According to r²SCAN+U, Ni₃Ti₂Te₃O₁₆ (Cm, no. 8) has a bulk over shear modulus of 1.80, a longitudinal sound speed of 5.66 km/s, a transverse sound speed of 3.20 km/s, a mean sound speed of 3.56 km/s, a Debye temperature of 462 K and a minimum lattice thermal conductivity of 1.3 W/(m K).
According to r²SCAN+rVV10, Na₄BaSi₂Se₆ (C2, no. 5) has a bulk over shear modulus of 1.61, a longitudinal sound speed of 3.68 km/s, a transverse sound speed of 2.15 km/s, a mean sound speed of 2.38 km/s, a Debye temperature of 239 K and a minimum lattice thermal conductivity of 0.51 W/(m K).
According to r²SCAN, LaYAg₂ (P4/mmm, no. 123) (remark: metallic, and in good metals electrons carry most of the heat) has a bulk over shear modulus of 2.95, a longitudinal sound speed of 3.56 km/s, a transverse sound speed of 1.72 km/s, a mean sound speed of 1.93 km/s, a Debye temperature of 195 K and a minimum lattice thermal conductivity of 0.45 W/(m K).
At the r²SCAN+rVV10 level, Nb₂NiSe₂S₄ (C2/m, no. 12) shows a bulk over shear modulus of 1.93, a longitudinal sound speed of 3.96 km/s, a transverse sound speed of 2.19 km/s, a mean sound speed of 2.44 km/s, a Debye temperature of 269 K and a minimum lattice thermal conductivity of 0.63 W/(m K).
At the r²SCAN+rVV10 level, Sc₄BiSbTe₂ (P2/m, no. 10) (remark: metallic, and in good metals electrons carry most of the heat) shows a bulk over shear modulus of 1.70, a longitudinal sound speed of 4.42 km/s, a transverse sound speed of 2.54 km/s, a mean sound speed of 2.82 km/s, a Debye temperature of 285 K and a minimum lattice thermal conductivity of 0.61 W/(m K).
At the r²SCAN level, Sc₂Rh₆C (Fm-3m, no. 225) (remark: metallic, and in good metals electrons carry most of the heat) shows a bulk over shear modulus of 2.13, a longitudinal sound speed of 6.14 km/s, a transverse sound speed of 3.30 km/s, a mean sound speed of 3.69 km/s, a Debye temperature of 457 K and a minimum lattice thermal conductivity of 1.2 W/(m K).
At the r²SCAN level, MgHfPtZn (F-43m, no. 216) shows a bulk over shear modulus of 2.84, a longitudinal sound speed of 4.16 km/s, a transverse sound speed of 2.04 km/s, a mean sound speed of 2.29 km/s, a Debye temperature of 266 K and a minimum lattice thermal conductivity of 0.70 W/(m K).
According to r²SCAN, CaCu₂F₆ (I4/mmm, no. 139) has a bulk over shear modulus of 4.73, a longitudinal sound speed of 5.24 km/s, a transverse sound speed of 2.13 km/s, a mean sound speed of 2.41 km/s, a Debye temperature of 312 K and a minimum lattice thermal conductivity of 1.0 W/(m K).
According to r²SCAN, ScHfCu2Sn2 (P3m1) (remark: metallic, and in good metals electrons carry most of the heat) has a bulk over shear modulus of 1.60, a longitudinal sound speed of 4.66 km/s, a transverse sound speed of 2.72 km/s, a mean sound speed of 3.02 km/s, a Debye temperature of 338 K and a minimum lattice thermal conductivity of 0.80 W/(m K).
According to r²SCAN, FeAsP (Pmn21) has a bulk over shear modulus of 1.15, a longitudinal sound speed of 7.45 km/s, a transverse sound speed of 4.73 km/s, a mean sound speed of 5.20 km/s, a Debye temperature of 646 K and a minimum lattice thermal conductivity of 1.6 W/(m K).
According to r²SCAN, BaNi₂Al₅ (Immm, no. 71) (remark: metallic, and in good metals electrons carry most of the heat) has a bulk over shear modulus of 1.29, a longitudinal sound speed of 5.82 km/s, a transverse sound speed of 3.59 km/s, a mean sound speed of 3.96 km/s, a Debye temperature of 447 K and a minimum lattice thermal conductivity of 1.0 W/(m K).
At the r²SCAN level, LaZrPd₄Al₂ (P-6m2, no. 187) (remark: metallic, and in good metals electrons carry most of the heat) shows a bulk over shear modulus of 3.42, a longitudinal sound speed of 4.54 km/s, a transverse sound speed of 2.08 km/s, a mean sound speed of 2.34 km/s, a Debye temperature of 262 K and a minimum lattice thermal conductivity of 0.68 W/(m K).
At the r²SCAN level, Ta₄Nb₄V (I4/mmm, no. 139) (remark: metallic, and in good metals electrons carry most of the heat) shows a bulk over shear modulus of 3.56, a longitudinal sound speed of 4.53 km/s, a transverse sound speed of 2.05 km/s, a mean sound speed of 2.31 km/s, a Debye temperature of 264 K and a minimum lattice thermal conductivity of 0.71 W/(m K).
At the r²SCAN level, CaTaRu2 (P4/mmm) (remark: metallic, and in good metals electrons carry most of the heat) shows a bulk over shear modulus of 1.90, a longitudinal sound speed of 4.85 km/s, a transverse sound speed of 2.70 km/s, a mean sound speed of 3.00 km/s, a Debye temperature of 344 K and a minimum lattice thermal conductivity of 0.85 W/(m K).
At the r²SCAN level, Ba2AgAu3Ge4 (P-4m2) (remark: metallic, and in good metals electrons carry most of the heat) shows a bulk over shear modulus of 2.26, a longitudinal sound speed of 3.54 km/s, a transverse sound speed of 1.87 km/s, a mean sound speed of 2.09 km/s, a Debye temperature of 219 K and a minimum lattice thermal conductivity of 0.50 W/(m K).
According to r²SCAN, AgGaSn₂ (P4/mmm, no. 123) (remark: metallic, and in good metals electrons carry most of the heat) has a bulk over shear modulus of 6.50, a longitudinal sound speed of 3.01 km/s, a transverse sound speed of 1.08 km/s, a mean sound speed of 1.22 km/s, a Debye temperature of 129 K and a minimum lattice thermal conductivity of 0.36 W/(m K).
At the r²SCAN level, KBS₂O₈ (P4/ncc, no. 130) shows a bulk over shear modulus of 1.36, a longitudinal sound speed of 4.47 km/s, a transverse sound speed of 2.72 km/s, a mean sound speed of 3.01 km/s, a Debye temperature of 385 K and a minimum lattice thermal conductivity of 1.0 W/(m K).
According to r²SCAN, GdScO₃ (P6₃/mmc, no. 194) has a bulk over shear modulus of 2.24, a longitudinal sound speed of 6.56 km/s, a transverse sound speed of 3.47 km/s, a mean sound speed of 3.88 km/s, a Debye temperature of 480 K and a minimum lattice thermal conductivity of 1.3 W/(m K). As measured, GdScO3 (Pnma) has a longitudinal speed of sound of 6.57 km/s (averaged as for a polycrystal, from the elastic constants) and a transverse speed of sound of 3.55 km/s (averaged as for a polycrystal, from the elastic constants).
According to r²SCAN, Ti₆Ni₇ (R-3m, no. 166) (remark: metallic, and in good metals electrons carry most of the heat) has a bulk over shear modulus of 2.05, a longitudinal sound speed of 6.55 km/s, a transverse sound speed of 3.56 km/s, a mean sound speed of 3.97 km/s, a Debye temperature of 503 K and a minimum lattice thermal conductivity of 1.4 W/(m K).
According to r²SCAN, TiAg₄ (I4/m, no. 87) (remark: metallic, and in good metals electrons carry most of the heat) has a bulk over shear modulus of 2.58, a longitudinal sound speed of 4.23 km/s, a transverse sound speed of 2.14 km/s, a mean sound speed of 2.40 km/s, a Debye temperature of 278 K and a minimum lattice thermal conductivity of 0.72 W/(m K).
At the r²SCAN level, Zn2InGaO5 (Cm) shows a bulk over shear modulus of 2.86, a longitudinal sound speed of 6.17 km/s, a transverse sound speed of 3.01 km/s, a mean sound speed of 3.38 km/s, a Debye temperature of 443 K and a minimum lattice thermal conductivity of 1.3 W/(m K).
At the r²SCAN level, TiMo2B2 (P4/mbm) (remark: metallic, and in good metals electrons carry most of the heat) shows a bulk over shear modulus of 1.37, a longitudinal sound speed of 8.45 km/s, a transverse sound speed of 5.14 km/s, a mean sound speed of 5.68 km/s, a Debye temperature of 755 K and a minimum lattice thermal conductivity of 2.1 W/(m K).
At the r²SCAN+rVV10 level, BaCa5Te6 (C2/m) shows a bulk over shear modulus of 1.59, a longitudinal sound speed of 4.01 km/s, a transverse sound speed of 2.34 km/s, a mean sound speed of 2.60 km/s, a Debye temperature of 239 K and a minimum lattice thermal conductivity of 0.46 W/(m K).
According to r²SCAN, Sc2VC3 (Pbam) (remark: metallic, and in good metals electrons carry most of the heat) has a bulk over shear modulus of 1.49, a longitudinal sound speed of 9.13 km/s, a transverse sound speed of 5.43 km/s, a mean sound speed of 6.02 km/s, a Debye temperature of 796 K and a minimum lattice thermal conductivity of 2.2 W/(m K).